Sc₂Bi₂SeTe₅, 2D sheet | DFT-PBEsol (remark: doubtful) | electron affinity χ: 3.58 eV
W₄S₅Te₃ (P3m1) | PBE+D3(BJ) | a: 3.273 Å | cell parameter along the c axis: 25.50 Å | mass density: 8.971 g/cm^3 | mean nearest-neighbour distance: 2.520 Å | minimum first-shell distance around S: 2.416 Å | largest S–ligand distance in the first coordination shell: 2.435 Å
Ni₇Co₂Fe₃ (Amm2) | MACE-MPA-0 (machine-learned potential) | volume per atom: 11.2 A^3/atom
AlZn₂Zr (P4/mmm) | MACE-MPA-0 (machine-learned potential) | formation energy per atom: -0.40 eV atom⁻¹
BAl₅N₅P (P3m1), +2.4% uniaxial deformation along [0001], cell otherwise fixed | DFT-PBEsol | hole effective mass (harmonic mean over directions): 0.392 m_0
Mo₂SnTaSe₈ (P-6m2) | optB88-vdW | volume per atom: 23.4 A^3/atom
CoRuB₂ (I-4m2) | DFT-r2SCAN | D(E) averaged from about 0.2 eV below to about 0.2 eV above E_F: 0.479 states/eV per atom
GaTlSeTe (R3m), applied [1-100]–[0001] shear of +2.4% | PBE+D4 (remark: doubtful: the cell may not be fully relaxed) | E(ε) − E(0): 0.510 meV/atom | shear stress: 0.362 GPa
Ru₃Sb₄ (C2/m) | DFT-PBE (remark: doubtful: it includes the strain energy of another functional's geometry) | formation energy per atom: 0.05 eV atom⁻¹
SrHgAsBr (Pmm2) | PET-MAD-S 1.6 (machine-learned potential) | formation energy per atom: -1.09 eV atom⁻¹
HfSr₂SiO₆ (P4/mmm), at 5 GPa | DFT-PBEsol (remark: doubtful) | hole effective mass (harmonic mean over directions): 1.229 m_0
Li2SrTaNbO7 (Cmmm) | SCAN (remark: doubtful: it includes the strain energy of another functional's geometry) | formation energy per atom: -3.05 eV atom⁻¹
NiCu (Pm-3m) | DFT-PBEsol | mass density: 9.354 g/cm^3 | mean nearest-neighbour distance: 2.416 Å | a: 2.789 Å | minimum distance from Ni to any other atom: 2.416 Å
InBSb2 (P-4m2) | PET-OMat-S (machine-learned potential) (remark: without LO-TO splitting) | highest-frequency Γ mode without LO–TO splitting: 468 cm^-1
NbMoCN (P3m1) | PET-MAD-S 1.6 (machine-learned potential) | lowest zone-centre optic mode frequency (negative when imaginary): 157.7 cm^-1
Al₂B₂N₃P (P3m1) | PBE+D3(BJ) | a: 2.892 Å | cell parameter along the c axis: 28.46 Å | mass density: 2.394 g/cm^3 | mean nearest-neighbour distance: 1.774 Å
SnSiO4 (Cmmm), +1% biaxial strain in the (001) plane | PBE0@PBE | theoretical band-gap energy: 4.59 eV
GeSi₁₁ (P-4m2), +1.2% equibiaxial strain in (001) | revPBE | electron effective mass m*: 0.28 m_0
Mo₃Ti₃C₄Si₂ (P3m1) | DFT-PBEsol | D(E) averaged from about 0.4 eV below to about 0.4 eV above E_F: 0.494 states/eV per atom
InCuCl₄ (Cmmm), at 6 GPa | DFT-PBEsol | cell parameter along the b axis: 8.302 Å | cell parameter along the c axis: 3.647 Å | mass density: 4.423 g/cm^3 | mean nearest-neighbour distance: 2.398 Å | In-site bond length averaged over the 6 nearest neighbours: 2.497 Å
Cu₃Co (R-3m), -1.5% equibiaxial strain in (11-20) | DFT-PBEsol | magnetic moment: 0.37 μB per atom
WPO5 (Pnma), +2% uniaxial strain along [010] | DFT-PBEsol | volume per atom: 14.3 A^3/atom [experiment: unstrained WPO5 (Pna21): volume = 13.67 Å³/atom (diffraction)]
Al₅P₄Bi (I-4) | revPBE+D3 | volume per atom: 22.4 A^3/atom
TaAlSr₂O₆ (P4/mmm), +1.5% equibiaxial strain in (110) | rev-vdW-DF2 | electron effective mass m*: 0.43 m_0